DFT results

Al2C2Ta (Immm, No. 71) (pressurized to 1.5 GPa) was studied in r²SCAN-L, where its volume equals 11.7 Å³/atom.

BaCaS4Sr2 (Cmmm, No. 65) was studied in PBEsol, where its volume equals 26.9 Å³/atom.

Measurements on Ta (P-421m) find a volume of 18.44 Å³/atom (295 K, diffraction). Within r²SCAN+SOC, Ta (tantalum) (Cccm, No. 66) is found to have a volume of 18.4 Å³/atom.

Within HSEsol, CaCoS6Sr2 (P21/c, No. 14) (alternating spin-up and spin-down (001) planes) is found to have a magnetic moment of 0.00 μB/atom.

Within PET-OMat-S (machine-learned potential), LiErNiSn (F-43m) is found to have a heat of formation of -0.60 eV per atom.

Within SevenNet-l3i5 (machine-learned potential), ZrSe2 (Pca21) is found to have a volume of 23.6 Å³/atom.

Within PBEsol, CdHg5 (P-62m, No. 189) is found to have a DOS within ~0.2 eV of EF of 0.328 states/eV per atom.

Al4Ir5RuTa2 (I4/mmm, No. 139) was studied in PBEsol, where its DOS within ~0.4 eV of EF equals 0.392 states/eV per atom.

Within SevenNet-0 (machine-learned potential), As6Ga7Sb (R3m, No. 160) is found to have a bulk modulus of 54 GPa.

Within HSE06, CuS2Sc5Se6 (R3m, No. 160) (+0.5% biaxial strain parallel to (0001)) is found to have a lattice strain perpendicular to the (0001) planes of -0.435 %.

GeH3Cl (Cmc21) (at 1 GPa) was studied in r²SCAN+D3(BJ), where its average electron effective mass equals 0.52 m0.

Pb3SnTi2O9 (Pm) was studied in r2SCAN, where its heat of formation equals -2.25 eV per atom.